Compound  Space group  Case  experiment  Theory  Remark  Result
Al₃PtLu₂  No. 194  -  -  r2SCAN meta-GGA  -  net magnetization 0.00 μB per atom
PNF₂  No. 36  -  -  DFT (PBE)  -  net magnetization 0.00 μB per atom
Sc2Mo3Zn  P63/mmc  -  -  DFT (PBE)  -  theoretical VBM–CBM gap 0.00 eV
TiSnS3  C2/m  -  -  r2SCAN+rVV10  -  net magnetization 0.00 μB per atom
(H3O)Mg(SO3F)3  R3  -  -  r2SCAN+rVV10  -  net magnetization 0.00 μB per atom
L12 InNi₃  -  -  -  r2SCAN meta-GGA  -  net magnetization 0.23 μB per atom
WLi₄O₅  No. 87  -  -  r2SCAN meta-GGA  -  net magnetization 0.00 μB per atom
Rb₃AsSe₄  No. 217  -  -  HSE06 hybrid DFT  -  theoretical smallest direct band-gap energy E_g,dir 2.31 eV
V₂CaO₄  No. 70  -  -  r2SCAN+U  -  ρ 4.07 g cm⁻³; decomposition energy ΔE_d (compound minus competing phases) 62 meV per atom
Ti₂CN  No. 166  -  -  r2SCAN meta-GGA  -  bulk modulus B 281 GPa
LuLiRb₂F₆  No. 166  -  -  HSE06 hybrid DFT  -  ΔH_f -3.44 eV per atom
Cu₇Ti₅B₈  No. 47  -  -  DFT (PBE)  -  ΔH_f -0.63 eV per atom
RuK₂O₄  No. 62  -  -  r2SCAN+rVV10  -  average volume per atom 17.3 A^3/atom
Ti₃Al₂Na₂O₉  No. 164  -  -  r2SCAN meta-GGA  -  ΔH_f -2.98 eV per atom
BeSrSi  No. 194  -  -  DFT (PBE)  -  average volume per atom 21.5 A^3/atom
NaGdHgF6  P3  -  -  r2SCAN meta-GGA  -  ρ 7.22 g cm⁻³; decomposition energy ΔE_d (compound minus competing phases) -4 meV per atom; cohesion energy 4.38 eV per atom
Mn₄MgTe₅  No. 194  -  -  r2SCAN+rVV10  -  net magnetization 0.00 μB per atom
Fe₅Cl₁₄  No. 2  -  -  r2SCAN+rVV10  -  net magnetization 0.00 μB per atom
GaI₃  No. 63  -  -  HSE06 hybrid DFT  -  theoretical VBM–CBM gap 3.40 eV
Ir₃OsMn  No. 8  double counting: fixed, kelvin: 600  -  PBEsol+DMFT at 600 K with a fixed double counting, paramagnetic  -  band gap of the paramagnetic state from DMFT 0.0 eV; local magnetic moment at long times in dynamical mean-field theory 2.2 Bohr magnetons; instantaneous local moment (DFT+DMFT) 2.87 Bohr magnetons
neodymium orthoferrite (FeNdO₃)  -  -  optical gap = 2.06 eV (orthorhombic)  HSE06 hybrid DFT  4f levels left out  theoretical VBM–CBM gap 3.62 eV
Li₃Sb₅O₁₃  No. 146  -  -  DFT (PBEsol)  -  theoretical VBM–CBM gap 2.11 eV
FeLi₂N₂  No. 72  -  -  r2SCAN+rVV10  -  ρ 3.25 g cm⁻³; decomposition energy ΔE_d (compound minus competing phases) 39 meV per atom; cohesion energy 4.01 eV per atom
Fe₂O₃  No. 33  -  Fe2O3 (Pna21): ordered moment = 3.9 μB (nanostructure, for Fe, neutron powder diffraction at 200 K), saturation moment per atom = 0.09378 μB (nanostructure, 5 K, SQUID magnetometry)  r2SCAN+U  -  maximum magnetic moment on an individual atom 3.90 Bohr magnetons; J_s 0.00 T; lowest energy among non-FM spin configurations, referenced to FM -234.4 meV per magnetic atom
Ta₂CaO₆  No. 26  -  -  r2SCAN meta-GGA  -  net magnetization 0.00 μB per atom
Rh₅Ni₄H₃  No. 71  -  -  r2SCAN meta-GGA  -  net magnetization 0.63 μB per atom
BeCu₃YS₄  No. 7  -  -  DFT (PBE)  -  net magnetization 0.00 μB per atom
PtFe₃N  No. 221  -  -  r2SCAN+rVV10, Reuss's bound at 300 K  -  r2SCAN-calculated K_Reuss at room temperature 211.1 GPa
half-Heusler PdScSb  -  -  band gap = 0.23 eV  HSE06 hybrid DFT  -  theoretical VBM–CBM gap 0.47 eV
CoO  No. 61  -  -  r2SCAN+U  -  net magnetization 0.00 μB per atom
Cs2CoF4  I4/mmm  -  -  r2SCAN meta-GGA  -  ρ 3.84 g cm⁻³; decomposition energy ΔE_d (compound minus competing phases) 110 meV per atom; cohesion energy 3.95 eV per atom
PdFeKF₆  No. 216  -  -  r2SCAN+U  -  ρ 3.85 g cm⁻³; decomposition energy ΔE_d (compound minus competing phases) 13 meV per atom